With r2SCAN, we obtain for a (110)-oriented surface of zinc blende AlP (No. 216) (11.6 Å film) a VBM depth below vacuum of 6.02 eV.
With r2SCAN, we obtain for TiNiSi2 (No. 59) an electronic DOS in a window of about ±0.2 eV centered on the Fermi energy of 0.305 states/eV per atom.
Calculations on the (100) surface of SrI2 (Pnma) (18.9 Å film) with HSE06@PBE yield an electron affinity χ of 2.14 eV.
Calculations on MgZn3O4 (Pmm2) with HSEsol yield a calculated largest eigenvalue gap in the neighborhood of the Fermi level of 2.823 eV and a calculated ε(lowest unoccupied) − ε(highest occupied) of 2.823 eV. In experiments on Mg0.25Zn0.75O (alloy, wurtzite, P63mc), the band gap is 3.8 eV (film, 300 K, optical absorption).
Calculations on a neutral Te-on-Se antisite in a sheet of SbInSeTe2 (35-atom cell) with r2SCAN (remark: doubtful) yield an electron affinity χ of 4.24 eV.
Calculations on InBi2GaO6 (R3) with WC yield a mixing energy relative to In3GaO6 and Bi3GaO6 in the R3 structure of -42.62 meV/atom.
Calculations on CdMgZn4O6 (No. 146) with PBEsol yield a density of 5.471 g cm⁻³, a mean nearest-neighbour distance of 1.986 Å, an a of 5.725 Å, a c-axis length of 15.86 Å, an average distance d_avg from Zn to the 4 nearest atoms of 1.987 Å and an average distance d_avg from Mg to the 4 nearest atoms of 1.962 Å.
Calculations on a (0001)-oriented surface of hcp Ni (No. 194) (22.1 Å film) with LDA yield a vacuum work function of 5.49 eV. Experiment gives Ni (phase not stated) a work function of 5.15 eV (clean surface in vacuum).
Calculations on SbGe2 (No. 3) with PET-OMAD-S (machine-learned potential) yield a formation enthalpy of 0.18 eV per atom.
Calculations on a (11-20)-oriented surface of ZrTiN2 (No. 166) (9.3 Å film) with PBE yield an electronic DOS in a window of about ±0.2 eV centered on the Fermi energy of 0.356 states/eV per atom.
With PBEsol, we obtain for NiAs2 (C2/c) an isotropic shear modulus μ (Hill approximation) of 50.51 GPa, an aggregate Young's modulus Y (VRH) of 127.8 GPa, a ν_VRH of 0.266, a longitudinal sound velocity vl (polycrystalline) of 4.835 km/s and a vt (polycrystal) of 2.732 km/s.
With PBEsol, we obtain for CaHgAs (P-62m) an electronic DOS in a window of about ±0.4 eV centered on the Fermi energy of 0.385 states/eV per atom.
Calculations on a (11-20)-oriented surface of wurtzite SiC (9.3 Å film, hydrogen-capped) with PBE0@PBE yield a VBM depth below vacuum of 6.05 eV.
With PBE, we obtain for a neutral Cd-on-Zn antisite defect (site 2 of 3) in CdZnO2 (No. 156) (36-atom cell) a calculated ε(lowest unoccupied) − ε(highest occupied) of 0.000 eV.
With optB86b-vdW, we obtain for α-GeTe a calculated Eg (direct) of 0.516 eV.
With PW91, we obtain for a neutral Mg vacancy in calcite-type MgCO3 (40-atom cell) a total spin magnetic moment of the cell of 2 Bohr magnetons and a maximum local spin moment of 0.159 Bohr magnetons.
With PBE, we obtain for a (101)-oriented surface of TiV4Si3 (No. 140) (8.5 Å film) an electronic DOS in a window of about ±0.2 eV centered on the Fermi energy of 0.847 states/eV per atom.
Calculations on the (111) surface of YTh3 (Pm-3m) (5.7 Å film) with r2SCAN (remark: doubtful) yield an electronic DOS in a window of about ±0.2 eV centered on the Fermi energy of 1.454 states/eV per atom.
With PBE+D3(BJ), we obtain for BiTe (No. 164) an a of 4.420 Å and a c-axis length of 23.75 Å. Experimentally, it has a = 6.47 Å (298 K).
Calculations on W-site vanadium (next to 4 Mo and 4 W) in WMo (No. 12) (1 in 12) with r2SCAN yield an a of 9.960 Å, a unit-cell parameter b of 3.152 Å, a c-axis length of 8.927 Å, an average distance from the dopant site to its 8 nearest neighbors of 2.718 Å and a relative change in volume per atom of -0.672 %.
With PET-OMAD-S+D3(BJ) (machine-learned potential), we obtain for AlGa2BP4 (No. 111) a cell volume per atom of 17.3 Å^3/atom.
Calculations on FeB-type TiSi (No. 62) with PET-MAD-S 1.6 (machine-learned potential) yield a cell volume per atom of 14.8 Å^3/atom.
With PET-OMat-S (machine-learned potential), we obtain for a neutral Mn vacancy in beta-NiMn (32-atom cell, Ni-rich) an E_f of 1.37 eV.
With PBEsol, we obtain for a (010)-oriented surface of YZrPt2 (No. 38) (7.0 Å film) a calculated Eg of 0.00 eV.